Simulation summary

Q: What does GGA-PBEsol give for NaLaHf2O6 (space group I-42m) (+2% uniaxial strain along [001])?
A: The V/N is 13.2 Å³ per atom.

Task: estimate the PBEsol+D3 result for MgZnO2 (space group P3m1).
Answer: theoretical direct band gap 1.837 eV
When MgZnO2 (alloy, P63mc) is measured, the band gap is 4.5 eV (film).

Task: estimate the DFT-LDA result for L12 Ni3Mn.
Answer: net spin moment 1.11 μB/atom
Measurements on Ni3Mn (Pm-3m) find a saturation moment per atom of 1.015 μB (ordered, annealed 3 weeks at 470 C, extrapolated to infinite field and 0 K, specific magnetization).

Task: estimate the GGA-PBE result for hexagonal BaCl2.
Answer: m_h* (harmonic average over directions) 1.130 m_e